Crystal; Space group; System; Functional; Remark; Result; lab value
cubic NiP2; No. 205; -; PET-OMat-S (machine-learned potential); -; mean atomic volume 13.5 Å³/atom; NiP2 (C2/c): volume = 14.50 Å³/atom (diffraction)
RuIrAg3Al5; Cm; -; DFT (PBEsol); -; mean atomic volume 16.4 Å³/atom; -
MoTaC2; No. 187; -; DFT (PBEsol); without LO-TO splitting; ω_max(Γ) 723 cm^-1; -
NiPdCo; No. 44; biaxial ε_∥ = -1.6%, (001) plane; DFT (PBEsol); -; "unit-cell parameter a 2.548 Å; b-axis length 3.481 Å; c-axis lattice parameter 7.927 Å; ρ_calc 10.58 g/cm3; mean nearest-neighbour (NN) spacing 2.481 Å; shortest bond length from Co to its first coordination sphere 2.448 Å"; -
BaAl2Ga2O7; P63/m; at 4.5 GPa; MACE-MPA-0 (machine-learned potential); -; mean atomic volume 12.3 Å³/atom; -
Co4FeNi5; No. 123; in the unit cell of Mn5FeCo4; WC; -; net magnetization 1.29 μB per atom; -
Al2PSb; Fdd2; I-42d order; DFT (PBEsol); -; mean atomic volume 24.4 Å³/atom; -
SrMgZn2In2; P-3m1; -; WC; -; formation enthalpy -0.26 eV/atom; -
HfGeSi4N8; No. 6; -; DFT (PBEsol); -; mean atomic volume 11.8 Å³/atom; -
SO2; No. 41; +1.6% strain along the [100] axis, no transverse cell relaxation; rev-vdW-DF2; -; "photon energy at which the absorption coefficient reaches 10 μm⁻¹ 3.405 eV; reflectance (589 nm) 9.141 %; index of refraction at 589 nm 1.867; extinction coefficient at 589 nm 0.000; index of refraction at 193 nm 1.643; extinction coefficient at 193 nm 0.016"; SO2 (Aea2): refractive index = 1.48 (film, at 670 nm, 85 K, two-angle laser interferometry)
IrFe4Ti5; No. 123; -; SevenNet-0 (machine-learned potential); without LO-TO splitting; ω_max(Γ) 290 cm^-1; -
Cu2LaMgSb2; No. 164; -; PET-OMat-S (machine-learned potential); -; bulk modulus B_0 69 GPa; -